Calculated properties

Nb<sub>2</sub>Hf<sub>2</sub>C<sub>3</sub> (#139) (with the lattice vectors of Nb<sub>2</sub>W<sub>2</sub>C<sub>3</sub>) was studied in PBE, where its density of states within about 0.2 eV of the Fermi level equals 0.575 states/eV per atom.
CrMo (#221) was studied in PBE, where its calculated band gap equals 0.00 eV.
Within MEAM (force field), fcc platinum is found to have a shear modulus (Hill average) of 66.23 GPa, a Young's modulus (Hill average) of 184.6 GPa, an elastic constant C11 of 358.6 GPa, an elastic constant C12 of 254.6 GPa, an elastic constant C44 of 77.83 GPa and a Poisson's ratio (Hill average) of 0.394. Measurements on it find a shear modulus of 64.1 GPa, a Young's modulus of 168 GPa (fcc), a C11 of 348.7 GPa (single crystal, 300 K, inelastic X-ray scattering), a C12 of 250.7 GPa (single crystal, 300 K), a C44 of 76.5 GPa (single crystal, 300 K) and a Poisson's ratio of 0.39 (298 K).
rock-salt calcium sulphide (under biaxial strain of +1.6% in the (111) plane) was studied in GW (G₀W₀@PBE), where its calculated smallest direct gap equals 4.975 eV. In experiments on unstrained CaS (NaCl structure, Fm-3m), the smallest direct gap is 5.34 eV (2 K, at X).
wurtzite zinc telluride (#186) (under 6 GPa) was studied in PBEsol, where its hole mass (harmonic mean over directions) equals 0.253 m_e. When ZnTe (phase not stated) at ambient pressure is measured, the hole mass is 0.6 m_e (directional geometric average mass).
Within PBEsol, rock-salt MgS (Fm-3m) is found to have a volume of 17.4 Å³/atom. When it is measured, the volume is 17.61 Å³/atom (diffraction).
NiAs-type ScTe (P63/mmc) (-2.4% uniaxial strain along [0001]) was studied in PBE, where its volume equals 25.7 Å³/atom.
RuCu2Al (F-43m) was studied in PBEsol (remark: doubtful), where its density of states within about 0.2 eV of the Fermi level equals 0.364 states/eV per atom.